DFT results

When monoclinic MoSn3S6Se2 (space group C2/m, #12) is calculated with DFT (r2SCAN), the E_f is -0.44 eV per atom.
When tetragonal NiAu (space group P4/nmm, #129) (at 6 GPa) is calculated with DFT (r2SCAN), the relative change in volume ΔV/V0 is -3.403 %.
We ran DFT (r2SCAN) on monoclinic Sr2ZrTiO6 (space group C2/m, #12) (+1.6% biaxial strain in the (001) plane, other dimensions held) and found that its calculated band gap is 2.96 eV.
When orthorhombic ScHfZr2 (space group Cmmm, #65) is calculated with PET-MAD-S 1.6 (machine-learned potential) (remark: without LO-TO splitting), the highest-frequency Γ mode without LO–TO splitting is 179 cm-1.
When cubic MgZrIrIn (space group F-43m, #216) is calculated with DFT-LDA, the electron effective mass is 1.06 m_e.
We ran hybrid DFT (HSE06) on Ta (space group Im-3m) (+2.4% uniaxial strain along [111], other dimensions held) and found that its calculated band gap is 0.00 eV. When unstrained Ta (Im-3m) is measured, the band gap is 0 eV (a metal, no gap).
When tetragonal VMo3Cu4Al4 (space group I4mm, #107) is calculated with DFT (PBEsol), the calculated band gap is 0.00 eV.
We ran DFT (r2SCAN) on orthorhombic Rb3K3Te2F2 (space group Fmmm, #69) and found that its average volume per atom is 31.5 Å3/atom.
We ran hybrid DFT (HSE06) on tetragonal KLiHgTe2 (space group I-4m2, #119) and found that its electron effective mass is 0.14 m_e.
We ran hybrid DFT (HSE06) on triclinic Pt2S2ClF3 (space group P1, #1) and found that its calculated band gap is 3.08 eV.
We ran DFT (r2SCAN) on Ga2MoWO8F2 (space group P-4m2) (+1.6% uniaxial strain along [100]) and found that its lowest zone-center optical phonon frequency (negative if imaginary) is -62.46 cm-1.
When Li2MgHfSe4 (space group P2/m) is calculated with DFT (r2SCAN), the average volume per atom is 20.5 Å3/atom.